Simulation summary

Crystal  Symmetry  Case  Method  Remark  Average volume per atom [Å³ per atom]  experiment
SrAgNiAs2  I-4m2  +2% biaxial strain in the (001) plane  DFT (PBE)  -  21  -
trigonal Ga5InP3As3  P3m1  under an applied pressure of 3 GPa  PET-OMat-S+D3(BJ) (machine-learned potential)  -  22  -
cubic PdCo  Pm-3m  -  EAM (force field)  -  13  -
tetragonal Si2CGe  I-42d  +1% isotropic strain within the (001) plane  DFT (r2SCAN)  -  15  -
trigonal HgCdSSe  P3m1  -  WC  -  27  -
monoclinic Zn3SnO4  C2/m  -  DFT (r2SCAN)  -  12  -
tetragonal Pb2ScSbO6  P4/mmm  -  CHGNet 0.3.0 (machine-learned potential)  -  14  -
trigonal ordered Ge0.75Si0.25  P3m1  +0.75% isotropic strain within the (0001) plane  Tersoff (force field)  -  22  -
CrMoCSi  R3m  -  DFT (PBEsol)  -  12  -
tetragonal Zn3S2Se  I-4m2  -  Stillinger-Weber (force field)  -  21  -
monoclinic Bi2Sn2Ni3  C2/m  +1.5% isotropic strain within the (001) plane  DFT-LDA  -  19  -
monoclinic V3Nb3S8  Pm  -  MACE-MPA-0 (machine-learned potential)  -  18  -
Ag2Se  P212121  -0.75% biaxial strain in the (001) plane  DFT-LDA  doubtful: it relaxed to a cell whose proportions differ from the given one's by over 8%  19  unstrained Ag2Se (P212121): volume = 19.86 Å³/atom (290 K, diffraction)
monoclinic Ni6CoMn  C2/m  +1% isotropic strain within the (001) plane  MACE-MPA-0 (machine-learned potential)  -  11  -
tetragonal ReWO6  P4/mmm  -  DFT (PBEsol)  -  14  -
β-AlNi  -  ε_[110] = -1%, uniaxial  DFT (PBE)  -  12  unstrained AlNi (Pm-3m): volume = 11.96 Å³/atom (diffraction)
AuCu3Ge4  P2/m  -1.5% uniaxial strain along [100]  PET-OMat-S (machine-learned potential)  -  17  -
triclinic SnZnCu2S3Se  P1  ε_[010] = +1.2%, uniaxial  PET-MAD-S 1.6 (machine-learned potential)  -  21  -
Cu4CoNiSn2  Amm2  -  DFT (PBE)  -  14  -
cinnabar-phase CdTe  -  -0.75% isotropic strain within the (0001) plane  Stillinger-Weber (force field)  -  32  unstrained CdTe (F-43m): volume = 34.01 Å³/atom (diffraction)
trigonal B2NP  P-3m1  -  rev-vdW-DF2  -  8  -
hexagonal ReWS4  P-6m2  under an applied pressure of 4 GPa  rev-vdW-DF2  -  17  -
Mg2ZnO3  P-6m2  -  optB86b-vdW  -  11  -
rhombohedral Hf4C3N  R-3m  +1.2% isotropic strain within the (11-20) plane  PET-OMat-S (machine-learned potential)  -  13  -